With r²SCAN, we obtain for a (110)-oriented film of Fe (about 11 Å thick, with Ir for the outermost Fe) a calculated band gap of 0.0 eV.
With HSE, we obtain for neutral H at an interstitial site in Sr3AsCl3 (space group Pm-3m) (28-atom cell) (remark: doubtful) a calculated widest gap near the Fermi level of 1.025 eV.
Calculations on Ge3Si2C (space group Imm2) with DFT-LDA yield a lowest optical phonon at the zone centre (negative if imaginary) of 85.04 cm⁻¹.
With GGA-PBEsol, we obtain for a (001) film of In (about 7 Å thick) a lattice constant a of 3.723 Å, a mean distance to the nearest neighbour of 3.185 Å and a height between the outermost atoms of 5.379 Å.
With DFT-LDA, we obtain for a (110)-oriented AlSb surface (8.7 Å film) an ionization potential of 5.1 eV. Experiment gives it an ionisation energy of 5.22 eV ((110) face).
With GGA-PBE, we obtain for Te replacing As in In3AsSb2 (space group Cm) (1 in 5) a lattice constant a of 8.011 Å, a lattice constant b of 13.86 Å, a lattice constant c of 4.644 Å, a mean distance from the doped site to its 4 nearest neighbours of 2.976 Å and a change in volume per atom of 2.420 %.
Calculations on a neutral N vacancy in WN (space group P63/mmc) (32-atom cell) with r²SCAN yield a density of states within about 0.4 eV of the Fermi level of 0.331 states/eV per atom.
Calculations on the (010) surface of MgMnS2 (space group Cm) (3.6 Å film) with GGA-PBE (remark: not the ground state) yield a mean distance to the nearest neighbour of 2.391 Å, a distance between the film's outermost nuclei of 2.137 Å and a shortest distance between two atoms of 2.383 Å.
Calculations on a neutral Te-on-Zn antisite in Hg2ZnTeS2 (space group Cm) (30-atom cell) with r²SCAN yield a net spin moment of the cell of 0.000 μB and a largest spin moment on one atom of 0.000 μB.
Calculations on a (11-20)-oriented Ti2CoCuSb2 surface (space group R3m) (4.2 Å film) with revPBE yield a work function of 4.1 eV.
Calculations on a (010)-oriented ScIn2Cu3O6 surface (space group C2/m) (14.8 Å film) with r²SCAN yield a mean distance to the nearest neighbour of 1.898 Å, a distance between the film's outermost nuclei of 12.99 Å and a shortest distance between two atoms of 1.806 Å.
Calculations on In replacing Sb (site 2 of 2) in PtBiSb (space group R3) (1 in 8) with GGA-PBEsol yield a density of states within about 0.4 eV of the Fermi level of 0.359 states/eV per atom.
Calculations on D022-TiGa3 with GGA-PBE yield a volume of 16 Å³/atom. In experiments on TiGa3 (I4/mmm), the volume is 15.75 Å³/atom (diffraction).
Calculations on IrRhAl4 (space group I4/mmm) with DFT-LDA yield a density of states within about 0.4 eV of the Fermi level of 0.361 states/eV per atom.
Calculations on Cs2AgBiBr6 (space group P4/mmm) with PET-OMAD-S (machine-learned potential) yield a formation energy of -1.2 eV/atom.
Calculations on the (100) surface of TaWMo (space group Fmm2) (6.4 Å film) with revPBE (remark: doubtful: it includes the strain energy of another functional's geometry) yield a surface energy of 3.6 J/m2.
Calculations on V substituting for Mo in a sheet of WMoS2Te2 (under +2.4% of biaxial strain in its plane, 25% V) with r²SCAN yield a net spin moment of the cell of 1 μB and a largest spin moment on one atom of 0.696 μB.
Calculations on a two-dimensional crystal of SnGeBi4Te8 (space group C2/m) (1 layer) with HSE06@PBE yield an electron affinity of 4.1 eV.
With HSE06@PBE, we obtain for a (100)-oriented Al5P3As2 surface (space group Imm2) (3.9 Å film) a calculated smallest direct gap of 2.911 eV.
With PET-OMat-S (machine-learned potential), we obtain for BaSrCaReS6 (space group I-4) (remark: doubtful: the cell and its end members may not have kept one structure) an energy of mixing from Ba2CaReS6 and Sr2CaReS6 in the I4/m structure of -0.875 meV/atom.
With GGA-PBE, we obtain for the (100) surface of low cristobalite (SiO2) (7.6 Å film) (remark: doubtful: it includes the strain energy of another functional's geometry) a surface energy of 0.5 J/m2. In the lab, SiO2 (amorphous) shows a mean surface energy of 0.259 J/m² (296 K, heat of solution).
With r²SCAN, we obtain for CaPd2As2 (space group I4/mmm) a formation energy of -0.8 eV/atom.
With GGA-PBEsol, we obtain for a (010)-oriented NaLaAg2Zn2 surface (space group Cm) (9.3 Å film) a density of states within about 0.2 eV of the Fermi level of 0.673 states/eV per atom.
Calculations on a two-dimensional crystal of WSTe (space group R3m) (2 layers) with PBE+D3(BJ) yield a cleavage energy of 0.8 J/m2.